First-principles data

rock-salt gallium(II) telluride (space group Fm-3m, #225), biaxially strained by +0.75% in the (001) plane | PBEsol (remark: without LO-TO splitting) | top zone-centre optical mode 106 1/cm; vs expt.: unstrained GaTe (monoclinic layered, C2/m): highest zone-centre phonon 280 cm⁻¹ (300 K, Raman spectroscopy)
rhombohedral ordered In0.5Ga1.5O3 (space group R-3, #148) | r2SCAN (remark: without LO-TO splitting) | top zone-centre optical mode 680 1/cm
BaMgAg2In (space group I-4m2) | PBEsol (remark: without LO-TO splitting) | top zone-centre optical mode 192 1/cm
rhombohedral CaMnSi2O6 (space group R-3, #148), uniaxially strained by -3% along [11-20] | rigid-ion Morse (force field) (remark: without LO-TO splitting) | top zone-centre optical mode 930 1/cm
trigonal ordered Sn0.25Si0.75 (space group P-3m1, #164), uniaxially strained by +3% along [0001] | r2SCAN (remark: without LO-TO splitting) | top zone-centre optical mode 456 1/cm
Si4As7N (space group R3) | PBEsol (remark: without LO-TO splitting) | top zone-centre optical mode 491 1/cm
hexagonal Al5C3N (space group P6_3mc, #186), biaxially strained by -1.5% in the (10-10) plane | r2SCAN (remark: without LO-TO splitting) | top zone-centre optical mode 929 1/cm; vs expt.: unstrained Al5C3N (P63mc): highest zone-centre phonon 855 cm⁻¹ (powder, Raman backscattering)
PdPtZn10 (space group C2/m) | PET-OMat-S (machine-learned potential) (remark: without LO-TO splitting) | top zone-centre optical mode 202 1/cm
rock-salt strontia (space group Fm-3m, #225) | r2SCAN (remark: without LO-TO splitting) | top zone-centre optical mode 217 1/cm; vs expt.: highest zone-centre phonon 224 cm⁻¹
B2 CoGa, uniaxially strained by +2% along [001] | LDA (remark: without LO-TO splitting) | top zone-centre optical mode 254 1/cm
monoclinic Ag2CdSiSSe3 (space group Cm, #8), biaxially strained by +2% in the (001) plane | HSE06 (remark: without LO-TO splitting) | top zone-centre optical mode 472 1/cm
Cd2HgS2Te (space group Imm2), +3% biaxial strain in the (010) plane, other dimensions held | PET-OMat-S (machine-learned potential) (remark: without LO-TO splitting) | top zone-centre optical mode 232 1/cm
Al3PAs2 (space group P3m1) | PET-OMat-S+D3(BJ) (machine-learned potential) (remark: without LO-TO splitting) | top zone-centre optical mode 436 1/cm
rhombohedral Ga5P2As2Sb (space group R3m, #160) | PBEsol (remark: without LO-TO splitting) | top zone-centre optical mode 358 1/cm
tetragonal Y3Zn2Ga (space group P4/mmm, #123) | PBEsol (remark: without LO-TO splitting) | top zone-centre optical mode 159 1/cm
In2SnSe (space group I-42d) | PET-OMAD-S (machine-learned potential) (remark: without LO-TO splitting) | top zone-centre optical mode 189 1/cm
orthorhombic Cu2CdGeS2Se2 (space group Fmm2, #42), biaxially strained by -1.2% in the (001) plane | PBEsol (remark: without LO-TO splitting) | top zone-centre optical mode 338 1/cm
YBiO3 (space group R-3) | r2SCAN (remark: without LO-TO splitting) | top zone-centre optical mode 568 1/cm
orthorhombic WCo2 (space group Immm, #71) | SevenNet-0 (machine-learned potential) (remark: without LO-TO splitting) | top zone-centre optical mode 243 1/cm
orthorhombic WMo2Ru5 (space group Fmm2, #42) | PET-OMAD-S (machine-learned potential) (remark: without LO-TO splitting) | top zone-centre optical mode 264 1/cm
rhombohedral PdNiO2 (space group R-3m, #166), biaxially strained by -0.5% in the (0001) plane | HSE06 (remark: without LO-TO splitting) | top zone-centre optical mode 644 1/cm
SrPb2Bi (space group P4/mmm), -0.8% biaxial strain in the (110) plane | PBEsol (remark: without LO-TO splitting) | top zone-centre optical mode 130 1/cm
Pb2SeTe (space group P4/nmm), +0.8% biaxial strain in the (001) plane | PET-OMat-S (machine-learned potential) (remark: without LO-TO splitting) | top zone-centre optical mode 122 1/cm
tetragonal Cs2MoOBr5 (space group I4mm, #107), biaxially strained by +3% in the (001) plane | HSE06 (remark: without LO-TO splitting) | top zone-centre optical mode 1024 1/cm